DFT results

CdNiO2 in R-3m, rhombohedral by PBEsol (remark: doubtful) -> mean density of states in a window of roughly ±0.2 eV centred on EF 0.068 states/eV per atom, degree of spin polarisation around EF 36.02 %
BAl3N4 in Cm, monoclinic by SCAN -> mh* (harmonic average over directions) 0.814 m0
Ba2CaWO6 in I4/m, tetragonal by PBEsol -> electron band mass 0.81 m0
Sr3PBi in P-6m2, hexagonal by PET-OMat-S (machine-learned potential) -> lowest ω_opt(Γ) (< 0 if imaginary) 40.95 cm⁻¹
Sn5Si7 in Cm, monoclinic by GFN1-xTB (tight binding) -> atomic volume 26.0 A^3/atom
Mg3Zn5O8 in P3m1, +1% biaxial strain in the (11-20) plane by PBE+D3(BJ) -> calculated minimum vertical band gap 1.336 eV
Sc12MnCoTe4 in P-62m, hexagonal, under biaxial strain of +1.5% in the (0001) plane by MACE-MPA-0 (machine-learned potential) -> atomic volume 22.4 A^3/atom
HfSi2N4 in Pm, monoclinic, [010] axis strained uniaxially by -1% by LDA -> longest center-to-vertex distance in the Si coordination polyhedron 1.825 angstrom, mean strain normal to the load axis 0.232 %
Ti2Pt2GeSi in R3m, rhombohedral by PW91 -> electron band mass 0.56 m0
In3Na5O4 in Pmm2, orthorhombic by SevenNet-l3i5 (machine-learned potential) -> lowest ω_opt(Γ) (< 0 if imaginary) -108.2 cm⁻¹
NaLi3H4 in Pmmm, +0.75% biaxial strain in the (100) plane by HSE06@PBE -> calculated minimum vertical band gap 4.512 eV
SrPbP in P-6m2, hexagonal, external pressure of 2 GPa by PBE -> mean density of states in a window of roughly ±0.2 eV centred on EF 0.348 states/eV per atom, mean Fermi speed 6.377 10⁵ m/s
GaInAsSb in C2/m by PBEsol -> mean density of states in a window of roughly ±0.2 eV centred on EF 0.378 states/eV per atom
orthorhombic WP2, [010] axis strained uniaxially by +1% by PET-MAD-S 1.6 (machine-learned potential) -> atomic volume 14.9 A^3/atom [experimental value: unstrained WP2 (Cmc21): volume = 14.64 Å³/atom (diffraction)]
Si5Ge3 in P-43m, -2.25% uniaxial strain along [110], other dimensions held by PBEsol -> energy difference ΔE with respect to the unstrained lattice 5.880 meV atom⁻¹, uniaxial normal stress (compression negative) -4.013 GPa
CuCl2, 2D slab by r²SCAN (remark: doubtful) -> ionization potential (IP) 7.09 eV
Co3Ag in P-6m2 by LDA (remark: doubtful: it includes the strain energy of another functional's geometry) -> formation enthalpy 0.27 eV/atom
ZnPbO2 in P4mm, -0.8% uniaxial strain along [110] by HSE06@PBE -> calculated minimum vertical band gap 3.079 eV
RuCoIrSi6 in Imm2, orthorhombic by PBE -> atomic volume 14.3 A^3/atom
Li2CdZnP2 in R3m, rhombohedral, under biaxial strain of -2% in the (0001) plane by PBEsol (remark: without LO-TO splitting) -> highest-frequency Γ mode without LO–TO splitting 393 cm⁻¹
Ba2CaReS6 in I4/m, tetragonal, [001] axis strained uniaxially by -3% by rev-vdW-DF2 -> mean density of states in a window of roughly ±0.2 eV centred on EF 0.486 states/eV per atom
Sc3GaO6 in R3, -3% biaxial strain in the (11-20) plane by PBEsol -> energy difference ΔE with respect to the unstrained lattice 19.57 meV atom⁻¹, average in-plane stress (σxx + σyy)/2 (tensile > 0) -9.467 GPa
CrVS2Se2 in P3m1 by LDA -> mean density of states in a window of roughly ±0.2 eV centred on EF 0.491 states/eV per atom, degree of spin polarisation around EF -10.83 %, maximum local spin moment 0.344 μB
Sm2O2Te in I4/mmm, tetragonal by PBEsol -> theoretical density 7.736 g/cm^3, average nearest-neighbor distance ⟨dNN⟩ 2.509 angstrom, a-axis length 3.951 angstrom, c 12.66 angstrom, avg. NN distance at the Sm site (4 neighbors) 2.271 angstrom [experimental value: a = 3.998, c = 12.655 Å (X-ray diffraction)]
Mg2PBr in P-6m2, hexagonal by rev-vdW-DF2 -> mean density of states in a window of roughly ±0.4 eV centred on EF 0.355 states/eV per atom
Ba2AlTaO6 in Fm-3m, cubic by r²SCAN+rVV10 -> atomic volume 12.6 A^3/atom
NbSF2 in P4/mmm, tetragonal, -4.5% biaxial strain in (001), no Poisson relaxation by PBEsol -> average nearest-neighbor distance ⟨dNN⟩ 2.036 angstrom, minimum first-shell coordination distance d_min of Nb 1.935 angstrom, longest center-to-vertex distance in the Nb coordination polyhedron 1.935 angstrom
GeSn2N4 in Pm, monoclinic by PET-OMat-S (machine-learned potential) -> atomic volume 15.3 A^3/atom
ZrMoS4 in P-6m2, hexagonal, [0001] axis strained uniaxially by +0.8% by PBE+D3(BJ) -> mean strain normal to the load axis -0.030 %
Al3PSb2 in I4/mmm, tetragonal by r²SCAN+rVV10 (remark: doubtful: it includes the strain energy of another functional's geometry) -> formation enthalpy -0.02 eV/atom
ZrSiO4 in P4/nbm, tetragonal, shear strain of +3% between the [100] and [001] directions by PBE (remark: doubtful) -> mh* (harmonic average over directions) 1.940 m0
Ti3W3Al2C4 in P-3m1, trigonal by PBEsol -> formation enthalpy -0.54 eV/atom